DFT (PBE) gives a sheet of BiSb3Te6 a theoretical bandgap of 0.71 eV. DFT-LDA gives InGaPSb (space group #25) (-1% isotropic strain within the (001) plane) a lowest q = 0 optical phonon frequency ν_opt (minus sign if imaginary) of 46.07 cm^-1. DFT (PBEsol) gives Na2Cu2SeTe (space group #99) a direction-averaged hole mass m_h (harmonic mean) of 0.190 m0. LAK predicts that CsCl-type CoHf (remark: not the ground state; doubtful) has a density of states N(E) averaged over approximately E_F ± 0.2 eV of 0.305 states/eV per atom and a largest local magnetic moment (spin contribution) of 1.631 μ_B. DFT (PBEsol) gives an ultrathin sheet of ScSbSe3 an electron affinity χ of 4.99 eV. PET-OMat-S (machine-learned potential) predicts that SnCd2SeTe2 (space group P-3m1) has a bulk modulus of 46 GPa. PET-MAD-S 1.6 (machine-learned potential) gives Tl2TeCl6 (space group Fm-3m) (+1% uniaxial strain along [001]) (remark: without LO-TO splitting) an ω_max(Γ) of 302 cm^-1. In the lab, LaLuO3 (perovskite, Pnma) shows an optical gap of 5.6 eV. DFT-LDA gives LaLuO3 (lanthanum lutetium oxide) (space group #156) a theoretical lowest direct bandgap of 4.240 eV. WC predicts that Cu2AlGaO4 (space group P-3m1) (-3% biaxial strain in the (0001) plane) has a theoretical lowest direct bandgap of 2.007 eV. revTPSS predicts that In2AlSbAs2 (space group #44) has a cell volume per atom of 28.6 Å³ per atom. Measurements on Ca2CoOsO6 (P21/c) find a saturation moment per atom of 0.177 μB (powder, 5 K, SQUID hysteresis loop to 5 T). r2SCAN meta-GGA gives Ca2CoOsO6 (space group P21/c) a net magnetic moment μ of 0.30 μB per atom. vdW-DF2 gives RbKCd2F6 (space group #225) a bulk modulus of 58 GPa. DFT (PBEsol) predicts that SrZn2 (space group #65) has a density of states N(E) averaged over approximately E_F ± 0.4 eV of 0.697 states/eV per atom. r2SCAN meta-GGA gives VFeN2 (space group #115) a density of states N(E) averaged over approximately E_F ± 0.2 eV of 0.691 states/eV per atom, a Fermi velocity averaged over the Fermi surface of 2.396 10⁵ m/s, a DOS spin polarization near E_F of -35.74 % and a largest local magnetic moment (spin contribution) of 2.578 μ_B. MACE-MPA-0 (machine-learned potential) gives TiNbO4 (space group #65) a cell volume per atom of 11.5 Å³ per atom. MACE-MPA-0 (machine-learned potential) predicts that TiMo3Al2C2 (space group #156) has an enthalpy of formation of -0.36 eV per atom. r2SCAN meta-GGA predicts that TiHfCN (space group P4/mmm) (+1.6% uniaxial strain along [001], other dimensions held) has a lowest q = 0 optical phonon frequency ν_opt (minus sign if imaginary) of 213.2 cm^-1. DFT (PBEsol) predicts that Nb3V2N5 (space group Amm2) has a lattice parameter along the a axis of 2.772 Å, a lattice constant b of 14.27 Å, a c lattice constant of 4.939 Å, a theoretical density of 7.660 g/cm^3, an average nearest-neighbour interatomic distance of 2.132 Å and a min. Nb–1NN distance of 2.175 Å. r2SCAN meta-GGA gives ScGaAl2O6 (space group #146) (remark: doubtful) a direction-averaged hole mass m_h (harmonic mean) of 1.163 m0. DFT (PBEsol) gives Nb2O5 (niobium pentoxide) (space group #59) a ΔE (vs. I4/mmm phase) of -134.2 meV per atom. DFT-LDA gives zinc-blende Si0.5Ge0.5 a theoretical density of 4.025 g/cm^3, an average nearest-neighbour interatomic distance of 2.381 Å, a lattice parameter along the a axis of 5.498 Å and an average Si-site bond length (4 nearest neighbors) of 2.381 Å. When unstrained K2Te (Fm-3m) is measured, the volume is 45.15 Å³/atom (diffraction). DFT-LDA predicts that antifluorite potassium telluride (+0.5% isotropic strain within the (110) plane) has a cell volume per atom of 41.6 Å³ per atom. DFT (PBEsol) predicts that K3ClBr2 (space group #187) (P-6m2 configuration, 19% heteroatomic pairs) has a theoretical density of 2.569 g/cm^3, an average nearest-neighbour interatomic distance of 3.223 Å, a lattice parameter along the a axis of 4.427 Å and a c lattice constant of 23.80 Å. SevenNet-l3i5 (machine-learned potential) gives TaWN2 (space group #164) an enthalpy of formation of -0.50 eV per atom. MACE-MPA-0 (machine-learned potential) predicts that CsNdO2 (space group I41/amd) has a lowest q = 0 optical phonon frequency ν_opt (minus sign if imaginary) of -267.1 cm^-1. DFT (PBE) predicts that La2NiO4 (space group #69) (+1.5% [110]/[001] shear strain) has an average nearest-neighbour interatomic distance of 2.138 Å, a min. La–1NN distance of 2.333 Å and a largest La–ligand distance in the first coordination shell of 2.817 Å. PET-MAD-S 1.6 (machine-learned potential) predicts that VWSi4 (space group #12) has a shear modulus (VRH average) of 169.6 GPa and a VRH-averaged elastic modulus E of 395.1 GPa. Experiment gives ZnS (P63mc) a volume of 19.81 Å³/atom (4-layer polytype, diffraction). RPBE predicts that 4H-ZnS (space group P63mc) has a cell volume per atom of 20.8 Å³ per atom. DFT (PBEsol) gives ScBa2Cu3O7 (space group #47) (remark: doubtful) a density of states N(E) averaged over approximately E_F ± 0.4 eV of 0.284 states/eV per atom. SevenNet-0 (machine-learned potential) gives rock-salt tin arsenide an enthalpy of formation of -0.09 eV per atom. DFT (PBEsol) predicts that HfTaCSi (space group R3m) has a cell volume per atom of 14.5 Å³ per atom. DFT (PBEsol) predicts that Sc4InN5 (space group C2/m) (-1% uniaxial strain along [010]) has an average electron effective mass of 0.39 m0.